Computed values

crystal  space group  case  method  remark  result  measured
In2Ti4C  No. 141  (001) face, slab thickness = 6.4 Å  r²SCAN  -  work function 3.97 eV  -
Fe2SiGe  P4/mmm  -  SCAN  -  energy of mixing from FeSi and FeGe in the Pm-3m structure 41.23 meV/atom  -
MoSi2-type AlAu2  No. 139  (100) face, slab thickness = 10.0 Å  GGA-PBEsol  -  work function 4.65 eV  -
Sn2NiBa  No. 166  (11-20) face, slab thickness = 6.5 Å  r²SCAN+rVV10  -  surface energy 0.83 J/m2  -
Ag4Pd3  No. 71  (010) face, slab thickness = 9.9 Å  r²SCAN  -  surface energy 1.38 J/m2  -
Gd2Sn2O7  Fd-3m  Se substituting for O (next to 4 Gd), 1 in 28  RS-DDH  -  calculated widest gap near the Fermi level 4.070 eV; calculated gap between filled and empty levels 4.070 eV; net spin moment of the cell 56 μB; largest spin moment on one atom 6.925 μB  undoped Gd2Sn2O7 (Fd-3m): band gap 4.9 eV (experimental value quoted from Pei et al.)
Ge2VF8  No. 12  Vac_F^× (next to 1 Ge), supercell of 33 atoms  HSE06+D3(BJ)  doubtful  calculated widest gap near the Fermi level 1.446 eV  -
AlMg2Ca3  No. 10  Mg_Al^×, supercell of 48 atoms  HSE  -  density of states within about 0.4 eV of the Fermi level 0.574 states/eV per atom  -
CuKS  No. 62  Te_S, 1 out of 8  LDA  doubtful: it includes the strain energy of another functional's geometry  substitution energy 1.16 eV  -
MgCs2Br3Cl  No. 71  -  revPBE0  -  shear modulus (Hill average) 6.76 GPa; Young's modulus (Hill average) 17.17 GPa; highest zone-centre vibration of the computed cell 220.2 cm⁻¹; energy of mixing from Cs2MgCl4 and Cs2MgBr4 in the I4/mmm structure -2.505 meV/atom; Poisson's ratio (Hill average) 0.270; longitudinal speed of sound in a polycrystal 2.458 km/s  -
LuRbFr2F6  No. 225  (110) face, slab thickness = 6.8 Å  HISS  doubtful: it includes the strain energy of another functional's geometry  surface energy 0.22 J/m2  -
In2Ga3PAs4  Imm2  (100) surface, 8.2 Å film  HSE  -  ionization potential 5.40 eV  -
GaAlLiSc2  No. 26  -  HSE  -  calculated band gap 0.00 eV  -
CuAg8  No. 164  Cu_Ag^× (site 4 of 4), supercell of 36 atoms  GGA-PBEsol  -  density of states within about 0.4 eV of the Fermi level 0.265 states/eV per atom  -
TiVAl2  I4/mmm  (100) surface, 5.8 Å film  r²SCAN+SOC  doubtful  largest spin moment on one atom 2.034 μB; largest orbital moment on one atom, in size 0.023 μB  -
SnNi2Pu2  No. 127  (100) face, slab thickness = 10.6 Å  GGA-PBEsol  not the ground state  work function 3.02 eV  -
AlCoU  No. 189  -  PBEsol+SOC  doubtful: the run may have ended in a false, metastable or unconverged electronic or spin state  density of states within about 0.2 eV of the Fermi level 1.888 states/eV per atom; largest spin moment on one atom 0.004 μB  -
AuCsSe3  No. 15  (001) face, slab thickness = 10.6 Å  PET-MAD-S 1.6 (machine-learned potential)  -  surface energy 0.13 J/m2  -
Nb3TiC2N2  No. 139  Sb_Nb (next to 2 C and 4 N), 1 out of 12  HSE  -  density of states within about 0.4 eV of the Fermi level 0.300 states/eV per atom  -
Ga4NP3  No. 156  -  HSE  doubtful: the k-mesh, or the interpolation on it, may be too coarse  calculated gap between filled and empty levels 0.151 eV  -
Pb4SnSe5  C2/m  (100) surface, 12.4 Å film  HSE  -  electron affinity 3.61 eV  -
GaPd9Zr2  No. 123  Hf_Zr, 1 out of 4  HSE  -  density of states within about 0.4 eV of the Fermi level 0.171 states/eV per atom  -
wurtzite InP  No. 186  Ni_In, 1 out of 18  r²SCAN  doubtful: the moment doesn't fit the electron count, so bands are partly filled on this k-mesh  net spin moment of the cell 2.249 μB; largest spin moment on one atom 1.151 μB  -
Ni2PtCo3  No. 12  -  EAM (force field)  without LO-TO splitting  highest zone-center phonon 300 cm-1  -
FeSi  No. 221  Mn_Fe, 1 out of 16  r²SCAN  -  substitution energy -0.26 eV  -
anticotunnite Mg2Si  -  Al_Si, 1 out of 16  vdW-DF2  doubtful: it includes the strain energy of another functional's geometry  substitution energy 0.50 eV  -
Cu3Co2Ti3  No. 189  -  SevenNet-l3i5 (machine-learned potential)  doubtful: it relaxed to a cell whose proportions differ from the given one's by over 8%  formation energy -0.24 eV/atom  -
C40 CrSi2  -  Te_Cr, 8.33% Te doping  r²SCAN0+SOC  -  calculated widest gap near the Fermi level 1.250 eV; calculated gap between filled and empty levels 1.250 eV  undoped CrSi2 (P6222): band gap 0.35 eV
CoTiSi4  No. 166  Ni_Si (6-fold site), 1 out of 16  optPBE-vdW  -  density of states within about 0.4 eV of the Fermi level 0.455 states/eV per atom  -
YSiO  No. 166  (11-20) face, slab thickness = 3.8 Å  HSE  -  ionization potential 3.73 eV  -
RuCrMo2N4  No. 156  (11-20) face, slab thickness = 7.0 Å  r²SCAN+rVV10  -  density of states within about 0.2 eV of the Fermi level 0.569 states/eV per atom  -
Sn3GeO8  Pmmm  N substituting for O (site 4 of 4), 1 in 16  GGA-PBEsol  -  substitution energy 4.67 eV  -